Computed values

Formula & Space group & System & experiment & Functional & Result \\
\hline
orthorhombic Cd3Mg2STe4 & Imm2 & - & - & hybrid DFT (HSE06) & calculated direct gap Eg,dir 1.984 eV; reciprocal of the direction-averaged inverse hole effective mass 0.405 m₀ \\
monoclinic K2MgZrS4 & P2/m & - & - & mBJ & calculated direct gap Eg,dir 2.011 eV \\
trigonal Cd5PbSe4Te2 & P3m1 & - & - & PBEsol+D3 & calculated direct gap Eg,dir 0.362 eV \\
orthorhombic Sc2AlN3 & Immm & under uniaxial strain of +3.6% in the [010] direction & - & hybrid DFT (HSE06) & calculated direct gap Eg,dir 2.953 eV; elastic strain energy 11.08 meV per atom; tension-positive uniaxial stress 9.071 GPa \\
trigonal NaHgInBr6 & P312 & - & - & PBEsol+D3(BJ) & calculated direct gap Eg,dir 1.865 eV \\
hexagonal AsTeCl & P63mc & in the unit cell of AsSeCl & - & HSE06+D3(BJ) & calculated direct gap Eg,dir 1.798 eV \\
rhombohedral Cu2PbGeCl6 & R-3 & - & - & WC & calculated direct gap Eg,dir 1.770 eV \\
cubic Zn2PbO4 & Fd-3m & in the unit cell of Ni2PbO4 & - & hybrid DFT (HSE06) & calculated direct gap Eg,dir 1.192 eV \\
Cu2HgTiTe4 & I-42m & - & - & hybrid DFT (HSE06) & calculated direct gap Eg,dir 0.948 eV \\
KSeO2F & P21/m & +0.8% uniaxial strain along [100] & - & MN15 & calculated direct gap Eg,dir 7.207 eV \\
ZrSn2S3Se3 & P3m1 & +0.75% uniaxial strain along [11-20] & - & evGW0@r²SCAN & calculated direct gap Eg,dir 2.147 eV \\
MgZn2S3 & P3m1 & at 1 GPa & - & HSE12 & calculated direct gap Eg,dir 3.994 eV \\
hexagonal KCuTe & P-6m2 & - & - & GW (G0W0@PBEsol) & calculated direct gap Eg,dir 1.451 eV \\
beta-CuCNS & P63mc & - & CuCNS (rhombohedral beta-CuCNS, R3m): smallest direct gap = 3.84 eV (film, UV-vis absorption) & hybrid DFT (HSE06) & calculated direct gap Eg,dir 3.638 eV \\
monoclinic NaAuS3 & C2/c & - & - & mBEEF & calculated direct gap Eg,dir 2.349 eV \\
trigonal SiGe & P3m1 & external pressure of 6 GPa & - & DFT (LDA) & calculated direct gap Eg,dir 0.857 eV \\